With rigid-ion Morse (force field), we obtain for rutile GeO$_2$(001) surface [P4$_2$/mnm, #136] (film 4.4 angstroms in thickness) a γ$_{surf}$ of 2.8 J/m2.
With PBE, we obtain for AgCuI$_2$(11$\bar{2}$0) surface [P3m1, #156] (film 4.3 angstroms in thickness) (remark: doubtful: it includes the strain energy of another functional's geometry) a γ$_{surf}$ of 0.1 J/m2.
Calculations on an In substitutional on Al (site 1 of 2) in C14 ZrAl$_2$ (1 in every 24 substituted) with r2SCAN yield a N(E) within ~0.4 eV of E$_F$ of 0.341 states/eV per atom.
With LDA, we obtain for B20 MnSi a net spin moment of 0.3 μB/atom. Measurements on MnSi (P213) find a saturation moment per atom of 0.2 μB (B20, spontaneous moment per Mn; helimagnetic in zero field).
With PBE, we obtain for face-centered cubic Ru(111) surface (film 8.7 angstroms in thickness) a N(E) within ~0.2 eV of E$_F$ of 1.632 states/eV per atom.
With PBEsol, we obtain for BaMn$_2$P$_2$ [I4/mmm, #139] a net spin moment of 0.5 μB/atom.
Calculations on Ga2Al3P3As2 [Cm] with PBEsol (remark: doubtful) yield an electron effective mass m* of 0.34 m₀.
Calculations on a sheet of Sn$_2$SiGeSe$_2$S$_6$ with PBE yield an E$_{vac}$ − E$_{CBM}$ of 5.7 eV.
With PBE+D3(BJ), we obtain for an I substitutional on Te (site 1 of 2) in WMo$_3$Se$_6$Te$_2$ [P3m1, #156] (1 in every 6 substituted) (remark: doubtful) a net spin magnetic moment per cell of 0.238 μ_B and a largest single-site spin moment (m$_{max}$) of 0.048 μ_B.
With PBEsol, we obtain for SnPbSi$_4$Ge$_6$ [C222, #21] (remark: doubtful: it includes the strain energy of another functional's geometry) an energy relative to the composition-weighted average of SnSi$_2$Ge$_3$ and PbSi$_2$Ge$_3$ in their I$\bar{4}$m2 forms of 0.916 meV/atom.
Calculations on a Te substitutional on S (next to 3 Nb) in NbSnS$_4$ [P$\bar{3}$m1, #164] (1 in every 16 substituted) with PBE+D3(BJ) yield a ΔE$_{sub}$ of 1.0 eV.
Calculations on NaLiSb$_2$Se$_4$(010) surface [Cm, #8] (film 8.6 angstroms in thickness) with PBEsol yield a mean nearest-neighbor separation of 2.609 Å, a vertical distance between the film's topmost and bottommost nuclei of 6.125 Å and a shortest nearest-neighbor distance of 2.494 Å.
With rigid-ion Morse (force field), we obtain for Cu$_2$O [Pn$\bar{3}$m, #224] a volume of 13 Å3/atom. In the lab, Cu2O (Pn-3m) shows a volume of 12.97 Å³/atom (diffraction).
With LAK, we obtain for a Pb substitutional on Na in Na$_3$OCl [Pm$\bar{3}$m, #221] (1 in every 24 substituted) a net spin magnetic moment per cell of 1 μ_B and a largest single-site spin moment (m$_{max}$) of 0.274 μ_B.
With PBE, we obtain for the (100) surface of Ni2AlAs [Pmn21] (10.6 Å film) a mean nearest-neighbor separation of 2.353 Å, a vertical distance between the film's topmost and bottommost nuclei of 9.153 Å and a shortest nearest-neighbor distance of 2.313 Å.
With r2SCAN, we obtain for TaSiC$_2$ [P$\bar{4}$m2, #115] a N(E) within ~0.4 eV of E$_F$ of 0.503 states/eV per atom.
Calculations on SrFe$_2$As$_2$(101) surface [I4/mmm, #139] (film 7.4 angstroms in thickness) with PBEsol (remark: doubtful) yield a γ$_{surf}$ of 1.4 J/m2.
Calculations on ilmenite-type ZnTiO$_3$(0001) surface (film 13.8 angstroms in thickness) with r2SCAN yield an E$_{vac}$ − E$_{CBM}$ of 3.0 eV.
Calculations on ScInN2 [C2/m] with MACE-MPA-0 (machine-learned potential) yield a lowest optical phonon frequency at Γ (imaginary shown as negative) of 93.12 1/cm.
Calculations on hexagonal LiI(10$\bar{1}$0) surface (film 11.9 angstroms in thickness) with TPSS yield an E$_{vac}$ − E$_{CBM}$ of 1.9 eV. In experiments on LiI (Fm-3m), the electron affinity is 1.4 eV.
Calculations on Nb$_2$W$_2$Mo(100) surface [C2/m, #12] (film 6.5 angstroms in thickness) with PBEsol yield a work function of 3.1 eV.
Calculations on a (111) film of Fe (approx. thickness 8 Å, Ru instead of the outermost Fe) with PBEsol yield a calculated energy gap of 0.0 eV.
With PET-OMat-S (machine-learned potential), we obtain for MgZn3SSeTe2 [Pm] a G$_{Hill}$ of 21.66 GPa, a Young's modulus E in the Hill approximation of 56.35 GPa, a highest Γ-point phonon frequency of the simulation cell of 326.6 1/cm, an energy relative to the composition-weighted average of Mg$_4$SSeTe$_2$ and Zn$_4$SSeTe$_2$ in their Pm forms of 17.02 meV/atom, a Poisson's ratio (Hill) of 0.301 and a longitudinal wave speed c$_L$ in a polycrystal of 4.066 km s⁻¹.
With LDA, we obtain for pyrite-type NiS$_2$(001) surface (film 8.3 angstroms in thickness) a work function of 5.2 eV.
Calculations on NaTaO$_3$ [R$\bar{3}$, #148] with r2SCAN yield an electron effective mass m* of 2.17 m₀.
With LDA, we obtain for the (111) surface of L12 ZrIr3 [Pm-3m] (9.2 Å film) a γ$_{surf}$ of 3.1 J/m2.
Calculations on a sheet of γ-InSe (thickness of 3 layers) with LDA yield an E$_{vac}$ − E$_{CBM}$ of 5.1 eV. In experiments on InSe (layered, R3m), the electron affinity is 4.45 eV (few layers).
With PBEsol, we obtain for a Ge substitutional on Sb in famatinite Cu$_3$SbS$_4$ (1 in every 4 substituted) a N(E) within ~0.4 eV of E$_F$ of 0.329 states/eV per atom.
With PBEsol, we obtain for SC16 AlAs(001) surface (film 13.9 angstroms in thickness) an E$_{vac}$ − E$_{CBM}$ of 4.3 eV. Experiment gives AlAs (zincblende, F-43m) an electron affinity of 3.51 eV (298 K).
With revPBE+D3(BJ), we obtain for CaCd3Ge [P4/nmm] a calculated energy gap of 0.0 eV.
With PBE, we obtain for InSb [Pmmn, #59] a lattice parameter along the a axis of 4.360 Å, a lattice constant b of 6.032 Å, a c-axis lattice parameter of 4.387 Å, a mass per unit volume of 6.810 g/cc, a mean nearest-neighbor separation of 3.053 Å and a shortest nearest-neighbor distance of 3.053 Å. Experimentally, InSb (zinc blende, F-43m) has a density of 5.789 g/cm³.
With PBEsol, we obtain for Ta$_3$Ge$_5$Si(001) surface [C2, #5] (film 6.7 angstroms in thickness) a N(E) within ~0.2 eV of E$_F$ of 0.697 states/eV per atom.